Simulation summary

LiSc₂Mg₈ (space group I4/mmm)
functional: r²SCAN
cell volume per atom: 22.2 Å³/atom

V3GaC2 (space group P63/mmc)
functional: r²SCAN
cell volume per atom: 10.8 Å³/atom

half-Heusler ScNiBi
functional: r2SCAN+rVV10
cell volume per atom: 19.7 Å³/atom

TiWCu (space group P4/nmm)
functional: GGA-PBEsol
cell volume per atom: 14.3 Å³/atom

La6Mg23P (space group Fm-3m)
functional: r²SCAN
cell volume per atom: 26.0 Å³/atom
expt.: volume 26.12 Å³/atom (298 K, diffraction)

RbCuMnS₂ (space group Cmme)
functional: r²SCAN
cell volume per atom: 21.4 Å³/atom

ZrIrSn (space group P6̄2m)
functional: r²SCAN
cell volume per atom: 19.3 Å³/atom
expt.: volume 18.88 Å³/atom (diffraction)

Pb₃As₂ (space group R3̄m)
functional: r2SCAN+rVV10
cell volume per atom: 28.6 Å³/atom

MgCd₄O₅ (space group I4̄)
functional: r2SCAN+rVV10
cell volume per atom: 15.1 Å³/atom

AgMg₂AlTe₄ (space group I4̄2m)
functional: r2SCAN+rVV10
cell volume per atom: 31.8 Å³/atom

Ti₄CN (space group Imma)
functional: r²SCAN
cell volume per atom: 12.8 Å³/atom

Ta₄W (space group I4/m)
functional: GGA-PBEsol
cell volume per atom: 17.2 Å³/atom

LaZrSbO₆ (space group P312)
functional: r2SCANh
cell volume per atom: 14.4 Å³/atom

Ge₅Se₆ (space group C2/m)
functional: r²SCAN
cell volume per atom: 22.8 Å³/atom

Cs2ReF7 (space group C2/c)
functional: r²SCAN
cell volume per atom: 18.5 Å³/atom

WAl (space group P4/nmm)
functional: r²SCAN
cell volume per atom: 15.3 Å³/atom